Computed values

B1 scandium nitride, +1.5% biaxial strain in the (110) plane by OFR2 → mean atomic volume 12 Å³ per atom [measured: unstrained ScN (Fm-3m): volume = 11.46 Å³/atom (diffraction)]
chlorine (Cmce), at 1.5 GPa by HSE06+D3 → softest optical mode frequency at q = 0 (negative if unstable) 46.22 1/cm
Co2PtPd (P4/mmm), spins ferromagnetic by LDA+SOC → magnetization M 1.1 Bohr magnetons per atom
ZrPtSSe3 (Pm) by QSGW → theoretical minimum vertical band gap 1.371 eV
SrNbF6 (Fm-3m) by PBEsol → formation energy from the elements -3.3 eV atom⁻¹
CdHg5S5Se (P3m1) by Stillinger-Weber (force field) → compression modulus 64 GPa
Mo3WTi2C6 (P-3m1) by PBEsol → average DOS within approximately ±0.4 eV of the Fermi level 0.449 states/eV per atom, G_Hill 173.9 GPa, Young's modulus E in the Hill approximation 444.4 GPa, elastic stiffness c11 558.4 GPa, elastic stiffness c12 174.4 GPa, elastic stiffness c13 257.8 GPa
potassium niobate (P4mm) by MACE-MPA-0+D3(BJ) (machine-learned potential) → mean atomic volume 13 Å³ per atom [measured: volume = 12.98 Å³/atom (diffraction)]
ordered Hf1.5Ti0.5Pt3 (Amm2), +1% biaxial strain in the (001) plane by PBEsol → average DOS within approximately ±0.2 eV of the Fermi level 0.499 states/eV per atom, elastic strain energy 3.640 meV atom⁻¹, mean biaxial stress (tension positive) 3.573 GPa
CoFe6Ni7 (P4/mmm) by r2SCAN (remark: doubtful: it includes the strain energy of another functional's geometry) → formation energy from the elements -0.1 eV atom⁻¹
Sr2ZrO2S2 (I4/mmm) by SevenNet-0 (machine-learned potential) → mean atomic volume 20 Å³ per atom
beta-SnS (Cmcm), -2% biaxial strain in the (010) plane by PBEsol → elastic strain energy 8.086 meV atom⁻¹, mean biaxial stress (tension positive) -2.724 GPa
Cu7PtIn (Imm2) by PBEsol → theoretical bandgap energy 0.0 eV
Sc2Ti3N4 (P-3m1) by r2SCAN → mean atomic volume 11 Å³ per atom
Cr2CoGe (P4/mmm) by MACE-MPA-0 (machine-learned potential) → mean atomic volume 12 Å³ per atom
ordered GaP0.6As0.4 (C2) by HSE06 → minimum first-shell coordination distance d_min of As 2.445 Å, longest As–neighbour distance in the first coordination sphere 2.452 Å